Calculated properties

With r2SCAN meta-GGA, we obtain for Mo4N3 [I4/mmm] (on the lattice of Nb4N3) a lowest optical-branch frequency at the BZ center (negative for an imaginary mode) of -285.4 cm^-1.
With DFT (PBEsol), we obtain for thortveitite (scandium disilicate) a bulk modulus B of 167 GPa.
With GFN1-xTB (tight binding), we obtain for Ga5PAs4 [I-4m2, #119] (-0.8% biaxial strain in the (001) plane) a strain energy Es of 0.893 meV/atom and a mean in-plane stress σ∥ (positive = tensile) of -0.714 GPa.
With r2SCAN meta-GGA, we obtain for Sn2GeSi5 [P-42m, #111] (+4.5% uniaxial strain along [110]) a strain energy Es of 17.95 meV/atom and a longitudinal stress in uniaxial tension (+) or compression (−) of 5.240 GPa.
With r2SCAN meta-GGA, we obtain for YBO3 (yttrium borate) [Pnma, #62] an atomic volume of 11.4 Å³ per atom. As measured, YBO3 (Cmcm) has a volume of 10.89 Å³/atom (diffraction).
With HSE06 hybrid DFT, we obtain for AgSn3 [P4/mmm] an atomic volume of 24.5 Å³ per atom.
Calculations on Ta2AlCo5 [C222] with PBEsol+DMFT yield a largest long-lived d-shell local moment in the paramagnetic state of 0.527 μ_B, a largest instantaneous d-electron local moment of 1.521 μ_B and a mass enhancement m*/m of 1.602.
With r2SCAN+D3(BJ), we obtain for BaCaSe2O6 [R-3, #148] a calculated band-gap energy of 4.74 eV.
Calculations on Hf4TeS [Amm2] with SevenNet-l3i5 (machine-learned potential) yield an atomic volume of 21.5 Å³ per atom.
With r2SCAN+SOC, we obtain for W2Mo2Si7Ge [I4mm, #107] (at 3 GPa) an atomic volume of 13.4 Å³ per atom.
Calculations on NiGa2S4 [C2/m] (-1.5% uniaxial strain along [010]) with optB88-vdW+U yield a magnetization M of 0.00 Bohr magnetons per atom.
With r2SCAN meta-GGA, we obtain for Cs2LiTlCl6 [Fm-3m, #225] (+1% biaxial strain in the (001) plane) an atomic volume of 28.8 Å³ per atom.